crystal, symmetry, system, method, remark, calculated band gap [eV], experiment
CuGaSeTe, I212121, "+2.4% biaxial strain in the (100) plane, other dimensions held", vdW-DF3-opt2, -, 0.00, "CuGaSeTe (I-42d): band gap = 1.4 eV (film, optical transmittance and reflectance)"
YSmO2Br2, Imma, -, HSE06+D3(BJ), -, 3.16, -
ordered Ba0.25Sr0.75O, Pm-3m, P = 2 GPa, N12-SX, -, 3.96, -
ordered CdS0.4Se0.6, Imm2, -, TPSSh, -, 1.50, -
Ag4SrSb2, R-3m, -, rVV10, -, 0.00, -
alpha-VBiPbO5, -, P = 2.5 GPa, r2SCANh, -, 3.59, -
cubic BAs, F-43m, -, WC, -, 1.10, band gap = 1.81 eV (cubic)
PtTa, P4/nmm, -, mBEEF, -, 0.00, "PtTa (phase not stated): band gap = 0 eV (a metal, no gap)"
AlCuMg2Se4, I-42m, "biaxial ε∥ = +3%, (100) plane", SOGGA, -, 1.29, -
TaLaBa2O6, R-3, "biaxial ε∥ = -3%, (0001) plane", vdW-DF2, -, 3.65, -
RuHfBr6, P-31m, -, TPSSh, -, 2.62, -
Zn2MgO3, Pmm2, -, r2SCAN0, -, 4.09, "Zn2MgO3 (alloy, P63mc): band gap = 3.99 eV (film, optical transmission)"
Ca3Hg2P4, C2/m, -, rVV10, -, 0.00, -
Ni3IrCo5, P31m, -, DFT-HSE06, doubtful: the cell isn't fully relaxed, 0.00, -
Li4CuNBrCl, Imm2, +0.5% biaxial strain in the (010) plane, DSH, -, 3.86, -
In2Rb3I5, C2/m, -, HSEsol, -, 3.12, -
CuPt3, I4/mmm, using the Co3Cu cell parameters, DFT-HSE06, -, 0.00, -
Hf2TaSe3Te3, P3m1, -1.5% biaxial strain in the (0001) plane, r2SCAN+D3(BJ), -, 0.00, -
Sn2CdZnP3As, P1, "biaxial ε∥ = -1%, (001) plane", DFT-HSE06, -, 1.16, -
MgBaO2, P4/nmm, -, GW (G0W0@r2SCAN), -, 4.50, -
SnCa2Te3, Immm, -, DFT-r2SCAN, -, 1.35, -
K4Na2PAs, P-6m2, -, HISS, -, 1.11, -
Co3Si, P63/mmc, "biaxial ε∥ = +2%, (10-10) plane", HISS, -, 0.00, "unstrained Co3Si (phase not stated): band gap = 0 eV (metallic, no gap)"
AgNa3K4O4, I-42m, -, DFT-HSE06, -, 2.84, -
AlGa2NP2, Imm2, P = 8 GPa, r2SCANh, -, 1.35, -
chalcopyrite silver aluminum disulfide, -, +1% axial strain in the [001] direction, DD-PBE0, -, 3.38, "unstrained AgAlS2 (chalcopyrite, I-42d): band gap = 3.13 eV"
silver(I) dicyanamide, Pnma, "biaxial ε∥ = +2%, (001) plane", r2SCAN+rVV10+SOC, -, 3.82, -
Ga2Ag2S3Te, C2, "biaxial ε∥ = +1.5%, (010) plane", revPBE0, -, 2.59, -
NaGeAs, R3m, using the NaGeP cell parameters, DFT-HSE06, -, 1.08, -
Ru3CuAl2, P3m1, -, HSE12s+SOC, -, 0.00, -
MoZrSe3Te, P3m1, -, OFR2, -, 0.00, -
Mo2OF8, C2/m, -, vdW-DF-C09, doubtful: the gap is so narrow that the bands may be crossed or inverted, 0.12, -